BeHgZnTe3 [Cm], (010) surface, 8.5 Å film; HSE06@PBE; electron affinity (EA) 3.3 eV
PbCdPF [P4/nmm], neutral Pb-on-P antisite, 32-atom cell; r2SCAN+rVV10 (remark: doubtful); total magnetic moment per cell 0.333 Bohr magnetons; largest single-site spin moment (m_max) 0.060 Bohr magnetons
zinc-blende GaSb [F-43m], (110) surface, 8.8 Å film; PW91 (remark: doubtful: it includes the strain energy of another functional's geometry); surface energy σ 0.5 J/m²
galena (PbS) [Fm-3m]; PET-OMAD-S (machine-learned potential); volume per atom 26 Å3/atom; vs expt.: volume = 25.86 Å³/atom (120 K, diffraction)